When klockmannite copper monoselenide (#194) (pressure: 5 GPa) is calculated with GGA-PBE, the density of states within about 0.4 eV of the Fermi level is 0.347 states/eV per atom. We ran GGA-PBE on Al1 O4 Rb1 Si1 (#173) (-3% uniaxial strain parallel to [11-20]) and found that its theoretical band gap is 4.63 eV. We ran GGA-PBE on TiPdSi2 (Pmn21) and found that its density of states within about 0.2 eV of the Fermi level is 0.431 states/eV per atom. We ran GGA-PBE on Cd3 Y1 (#225) and found that its lattice constant a is 7.195 Å, its density is 7.599 g/cm³ and its mean distance to the nearest neighbour is 3.116 Å. Experiment gives it a = 7.412 Å (diffraction).